DFT results

[DFT-LDA] NiCoRuSi6 (Imm2), at 4 GPa: DOS within ~0.2 eV of E_F = 0.337 states/eV per atom
[PET-MAD-S 1.6 (machine-learned potential)] In3As2Sb (P3m1): wavenumber of the lowest-lying optical phonon at the Brillouin zone centre (negative if imaginary) = 37.05 cm⁻¹
[PET-MAD-S 1.6+D3(BJ) (machine-learned potential)] Sb2OTe2, sheet, +0.75% biaxial strain in its plane: E_strained − E_unstrained = 0.733 meV/atom, average in-plane stress (tensile positive) = 0.321 N/m
[PET-OMat-S (machine-learned potential)] Al5Nb3 (Pmmm): ΔE_f = -0.34 eV atom⁻¹
[GGA-PBEsol] Cs2ClBr (P4/mmm), +1.2% biaxial strain in the (001) plane: E_strained − E_unstrained = 0.874 meV/atom, mean in-plane stress σ_∥ (positive = tensile) = 0.447 GPa
[PET-OMat-S (machine-learned potential)] GaInAs2 (P3m1), -3% biaxial strain in the (10-10) plane: E_strained − E_unstrained = 16.26 meV/atom, mean in-plane stress σ_∥ (positive = tensile) = -3.398 GPa
[SevenNet-l3i5 (machine-learned potential)] PbCd2Se3 (Imm2): ΔE_f = -0.55 eV atom⁻¹
[PBE+D3(BJ)] Cu2O (Pn-3m): modulus of rigidity (Hill average) = 5.15 GPa, E_VRH = 15.25 GPa, C11 = 131.6 GPa, C12 = 116.9 GPa, C44 = 4.05 GPa [observed: shear modulus 10.3 GPa (single crystal, ultrasonic), Young's modulus 30.12 GPa (cuprite), C11 121 GPa, C12 105 GPa, C44 12.1 GPa (pulse-echo)]
[GGA-PBEsol] PdFe2Ru (P4/mmm) (remark: doubtful): V/N = 13.0 Å^3/atom
[optB88-vdW] InGaS2 (R3m): V/N = 25.0 Å^3/atom
[SevenNet-l3i5+D3(BJ) (machine-learned potential)] LuSi2NbO8 (I-4m2), +1.5% biaxial strain in the (001) plane: V/N = 11.2 Å^3/atom
[GGA-PBEsol] Pb5SSe2Te2 (R3m): unit-cell edge length a = 4.382 Å, unit cell dimension c = 53.61 Å, ρ = 8.276 g cm⁻³, average nearest-neighbor distance ⟨d_NN⟩ = 3.063 Å, shortest Se nearest-neighbour distance = 3.055 Å, maximum first-shell bond length around selenium = 3.068 Å
[GGA-PBE] hexagonal diamond Sn (P63/mmc): C33 = 78.31 GPa, C44 = 17.39 GPa, Poisson's ratio (Voigt–Reuss–Hill average) = 0.255, empirically estimated Vickers hardness = 3.209 GPa, longitudinal wave speed c_L in a polycrystal = 3.469 km/s, isotropic aggregate V_S = 1.990 km/s [observed: Sn (I41/amd): longitudinal speed of sound 3380 m/s (293 K), transverse speed of sound 1670 m/s (298 K, rolled); Sn (body-centred tetragonal, I41/amd): Knoop hardness 7 kgf/mm²; Sn (tetragonal, I41/amd): Poisson's ratio 0.33 (298 K)]
[GGA-PBE] Nb6AlSb (Pm-3) (remark: doubtful: it includes the strain energy of another functional's geometry): ΔE_f = -0.23 eV atom⁻¹
[SevenNet-0+D3(BJ) (machine-learned potential)] α-PbCsI3: V/N = 50.0 Å^3/atom [observed: PbCsI3 (Pnma): volume 44.39 Å³/atom (293 K, diffraction)]
[GGA-PBE] Y4PSe3 (Pm-3m), on the lattice of Y4PS3: modulus of rigidity (Hill average) = 54.80 GPa, E_VRH = 142.7 GPa, C11 = 293.8 GPa, C12 = 33.44 GPa, C44 = 27.95 GPa
[PBE+D3(BJ)] rhombohedral Bi2Se3 (R-3m), +0.8% biaxial strain in the (0001) plane: E_strained − E_unstrained = 0.908 meV/atom, mean in-plane stress σ_∥ (positive = tensile) = 0.645 GPa
[DFT-LDA] B1 InSb: V/N = 27.0 Å^3/atom [observed: InSb (F-43m): volume 33.85 Å³/atom (diffraction)]
[PET-MAD-S 1.6 (machine-learned potential)] α-MgSO4, -1.5% uniaxial strain along [010]: V/N = 10.9 Å^3/atom [observed: unstrained MgSO4 (Cmcm): volume 10.96 Å³/atom (4 K, diffraction)]
[Vashishta (force field)] beta-cristobalite SiO2 (Fd-3m), +1.2% uniaxial strain along [001]: V/N = 17.3 Å^3/atom [observed: unstrained SiO2 (Fd-3m): volume 15.04 Å³/atom (diffraction)]
[PET-OMAD-S+D3(BJ) (machine-learned potential)] HfSSe (C2/m), +0.75% shear strain between [010] and [001] (remark: without LO-TO splitting): highest Γ-point phonon frequency = 307 cm⁻¹
[WC] Mn3Zn2O8 (C2/m): V/N = 10.1 Å^3/atom
[vdW-DF-cx] Nb2PbSrO6 (P4/mmm): V/N = 13.2 Å^3/atom
[LAK] PbCl2 (P42/mnm): electron effective mass = 0.67 m_e